Computed values

Task: estimate the r2SCAN+SOC result for rhombohedral intermetallic HgIn (R-3m) ((0001)-plane biaxial strain: +1.2%).
Answer: atomic volume 25.5 Å³/atom
In experiments on unstrained HgIn (R-3m), the volume is 24.12 Å³/atom (diffraction).

Task: estimate the DFT (PBEsol) result for hexagonal intermetallic HfZrNi6 (P-6m2) ((10-10)-plane biaxial strain: -1%).
Answer: density of states within about 0.2 eV of the Fermi energy 0.251 states/eV per atom, E(ε) − E(0) 2.904 meV/atom and mean in-plane normal stress in the tension-positive convention -3.638 GPa

Task: estimate the MACE-MPA-0 (machine-learned potential) result for tetragonal HgCuSTe (P-4m2).
Answer: elastic constant C44 6.77 GPa, Poisson's ratio (Hill) 0.419, longitudinal sound velocity vl (polycrystalline) 2.918 km s⁻¹, S-wave velocity of the polycrystalline material 1.091 km s⁻¹ and Debye temperature from elastic constants 124.3 K

Task: estimate the DFT (r2SCAN) result for hcp Sn (P63/mmc).
Answer: atomic volume 27.0 Å³/atom
Experimentally, Sn (I41/amd) has a volume of 27.06 Å³/atom (298 K, diffraction).

Q: What does SCAN give for monoclinic ZrVSe4 (zirconium vanadium selenide) (Pc)?
A: The net magnetic moment μ is 0.17 μ_B/atom.

Task: estimate the DFT (PBE) result for a 2D sheet of HfZrSe10 (hafnium zirconium selenide).
Answer: workfunction 4.89 eV

Task: estimate the HSE03 result for tetragonal SrAl2HfO6 (strontium aluminum hafnium oxide) (P4/mmm).
Answer: calculated band gap 3.26 eV

Task: estimate the DFT (PBEsol) result for BaSb2O6 (P-31m) (remark: without LO-TO splitting).
Answer: ω_max(Γ) 643 cm⁻¹

Q: What does PBE0@PBE give for tetragonal Sn2MgO3 (tin magnesium oxide) (P4/nmm) ((001)-plane biaxial strain: -2.25%)?
A: The calculated band gap is 2.21 eV.

Q: What does DFT (PBEsol) give for delta-WN (P-6m2)?
A: The atomic volume is 10.1 Å³/atom.
In the lab, it shows a volume of 10.23 Å³/atom (diffraction).

Q: What does TPSS give for Ti8Si7Ge (P2/m) (remark: doubtful: it includes the strain energy of another functional's geometry)?
A: The formation energy is -0.59 eV per atom.

Task: estimate the MACE-MPA-0+D3(BJ) (machine-learned potential) result for tetragonal Li2TaNbO6 (lithium tantalum niobium oxide) (P4/mmm) (remark: without LO-TO splitting).
Answer: ω_max(Γ) 914 cm⁻¹

Task: estimate the DFT (PBEsol) result for cubic Hg2O (mercury oxide) (Pn-3m).
Answer: atomic volume 22.7 Å³/atom

Task: estimate the SevenNet-0 (machine-learned potential) result for orthorhombic Sr2YTaO6 (strontium yttrium tantalum oxide) (Amm2).
Answer: formation energy -3.06 eV per atom

Q: What does HSE06@PBE give for tetragonal MgSnO2 (magnesium tin oxide) (P4mm)?
A: The calculated lowest direct band-gap energy E_dir is 2.793 eV.

Q: What does WC give for monoclinic WMoO6 (tungsten molybdenum oxide) (P2_1)?
A: The formation energy is -2.12 eV per atom.

Q: What does DFT (LDA) give for wurtzite BeS?
A: The atomic volume is 13.9 Å³/atom.

Q: What does DFT (PBE) give for rhombohedral Bi (R-3m) (shear strain of +4.5% between the [0001] and [11-20] directions) (remark: doubtful: the average over energy may be far from the value at the Fermi level itself, and can even change the other way)?
A: The density of states within about 0.2 eV of the Fermi energy is 0.091 states/eV per atom.

Q: What does revPBE give for TiNiSi (F-43m)?
A: The orientationally averaged effective hole mass (harmonic average) is 1.094 mₑ.

Task: estimate the DFT (PBEsol) result for CuAu-ordered InGaSb2 (P-4m2) (remark: without LO-TO splitting).
Answer: ω_max(Γ) 200 cm⁻¹

Task: estimate the DFT (PBEsol) result for trigonal Zn2SeTe (P3m1).
Answer: orientationally averaged effective hole mass (harmonic average) 0.226 mₑ

Q: What does DFT (PBEsol) give for orthorhombic In3GaAs3Sb (Amm2)?
A: The K0 is 53 GPa.

Task: estimate the DFT (PBE) result for cubic CdIn2O4 (cadmium indium oxide) (Fd-3m) (in the unit cell of ZnIn2O4).
Answer: lowest zone-center optical phonon frequency (negative if imaginary) 70.63 cm⁻¹

Q: What does DFT (PBEsol) give for rhombohedral In5P3As2 (R3m) (under uniaxial strain of +1.5% in the [0001] direction, other dimensions fixed)?
A: The calculated band gap is 0.00 eV.
As measured, In5P3As2 (alloy, F-43m) has a band gap of 0.93 eV (film, 4 K, photoluminescence).